Computed values

| Compound | Space group | Case | Method | Remark | Result | experimental value |
|---|---|---|---|---|---|---|
| RbGeH3 | P21/m | - | G0W0 with the Bethe-Salpeter equation (from r2SCAN) | estimated for the indirect exciton, with the direct one at 3.96 eV | theoretical optical bandgap at the G0W0/BSE level 3.73 eV | - |
| europium silicide (Eu2Si) | Pnma | - | r2SCAN | - | maximum atomic magnetic moment μ_max 6.88 μB; saturation magnetization 1.86 T; magnitude of the spin polarization at the Fermi level 100 %; energetic preference for ferromagnetism over the lowest-lying alternative ordering 16 meV per magnetic atom | - |
| tetragonal beta-bismuth oxide | - | - | DD-r2SCANH with spin-orbit coupling | - | theoretical band-gap energy 2.98 eV | band gap 2.58 eV (β, indirect) |
| melilite-type Y2Be2SiO7 | - | - | G0W0 with the Bethe-Salpeter equation (from r2SCAN) | - | theoretical optical bandgap at the G0W0/BSE level 7.20 eV; lowest G₀W₀-BSE excitation energy at Q = 0 7.23 eV; theoretical Eb of the optical-gap exciton 0.81 eV | - |
| calcium manganese oxide (CaMn4O8) | Pmmn | - | r2SCAN+U | - | theoretical band-gap energy 1.12 eV | - |
| rubidium manganese palladium fluoride (Rb3Mn2Pd2F12) | Cm | element: Pd | PBEsol+U+V | - | mean U_LR 6.18 eV; mean extended Hubbard parameter V for metal–ligand pairs (linear response) 1.42 eV; d character of the VBM (PBEsol+U+V) 40 % | - |
| PbMo6S8 (lead molybdenum sulfide) | R-3 | compare: mixture | PBEsol against the same mixture | - | PBEsol energy relative to the mixture of competing phases 23 meV/atom | - |
| GeP2 (germanium diphosphide) | P-421m | - | r2SCAN | - | total magnetic moment per atom 0.00 Bohr magnetons per atom | - |
| scandium magnesium nickel silicide (Sc4Mg2NiSi3) | Amm2 | - | r2SCAN | - | total magnetic moment per atom 0.00 Bohr magnetons per atom | - |
| cesium scandium selenide (CsScSe2) | R-3m | - | r2SCAN | - | bulk modulus B 42 GPa | - |
| V2SbTe | Pmm2 | - | PBEsol | - | maximum atomic magnetic moment μ_max 1.78 μB; saturation magnetization 0.00 T; magnitude of the spin polarization at the Fermi level 0.0 %; energetic preference for ferromagnetism over the lowest-lying alternative ordering -67 meV per magnetic atom | - |
| costibite cobalt antimony sulfide | - | - | PBE | - | shear modulus 76 GPa; Young's modulus of elasticity 186 GPa | - |
| NaCo4Se4 | Cmmm | - | r2SCAN | - | mean atomic volume 21.1 Å³/atom | - |
| CaCu(CO3)2 | P-1 | - | r2SCAN | - | theoretical direct band gap 1.58 eV | - |
| LiHS·H2O | Pmn21 | - | optB86b-vdW | - | mean atomic volume 12.3 Å³/atom | - |
| rhenium beryllium boride (Re6BeB2) | I4/mcm | - | r2SCAN | - | ρ 18.16 g/cm3; ΔE vs. competing phases 22 meV/atom; E_coh per atom 7.09 eV atom⁻¹; total DOS at the Fermi energy 0.42 per eV per atom | - |
| sodium cobalt germanide (Na3Co4Ge4) | I-43m | - | PBEsol | - | total magnetic moment per atom 0.00 Bohr magnetons per atom | - |
| Li2Mn4CdP4 | Pm | - | r2SCAN | - | mean atomic volume 18.3 Å³/atom | - |
| Li2Ca | Fm-3m | - | r2SCAN | - | mean atomic volume 37.0 Å³/atom | Li2Ca (Fd-3m): volume 28.94 Å³/atom (diffraction) |
| tantalum molybdenum oxide (Ta2Mo2O11) | R-3m | - | r2SCAN+U | - | total magnetic moment per atom 0.00 Bohr magnetons per atom | - |
| magnesium manganese phosphide (Mg2MnP2) | Fdd2 | - | r2SCAN | - | ρ 2.63 g/cm3; ΔE vs. competing phases 92 meV/atom; E_coh per atom 3.33 eV atom⁻¹ | - |
| Ti3CrC4 | Pm-3m | - | r2SCAN | - | ρ 5.15 g/cm3; E_coh per atom 6.66 eV atom⁻¹; total DOS at the Fermi energy 0.732 per eV per atom | - |
| RhAsS | P213 | - | an optimally tuned hybrid (PBE-based) | - | tuned short-range exact-exchange admixture 9.2 %; second central moment of the Wannier function used in the tuning procedure 1.62 Å² | - |
| SrMoO4 (strontium molybdate) | F-43m | - | r2SCAN | - | total magnetic moment per atom 0.00 Bohr magnetons per atom | - |
| sodium cobalt oxide (Na2CoO3) | Cmc21 | double counting: fixed, kelvin: 600 | PBEsol+DMFT at 600 K with a fixed double counting, paramagnetic | - | maximum persistent local moment μ_loc (one Cartesian component, paramagnetic DMFT) 1.6 μB; highest DMFT-calculated instantaneous local moment along the quantization axis 2.15 μB | - |
| CsBi2F7 | Fm-3m | - | r2SCAN+rVV10 | - | total magnetic moment per atom 0.00 Bohr magnetons per atom | - |
| sodium copper selenide (NaCuSe) | P4/nmm | - | a fit to the RPA's screening (on r2SCAN's bands) | - | inverse range of the dielectric screening 1.21 Å⁻¹ | - |
| Ca3C3S | Cm | - | r2SCAN | - | ρ 2.56 g/cm3; ΔE vs. competing phases 79 meV/atom; E_coh per atom 5.40 eV atom⁻¹ | - |
| ScFe4Si2 | Pnnm | no spin | r2SCAN | - | mean atomic volume 12.2 Å³/atom | - |
| titanium tantalum telluride (TiTa8Te) | P4/nmm | compare: mixture | LDA | - | DFT-LDA atomic volume 17.94 Å³/atom; E_form calculated within the LDA -0.128 eV atom⁻¹ | - |
| HfO2 | I4/mmm | - | HSE06 | - | theoretical direct band gap 6.35 eV | HfO2 (monoclinic, P21/c): smallest direct gap 5.61 eV (powder, 300 K, diffuse reflectance) |
| cesium cobalt oxide (CsCoO2) | I-42d | transition: Néel | r2SCAN+U fit to orders, mean field | - | mean-field Néel temperature T_N from energy mapping 1165 K | - |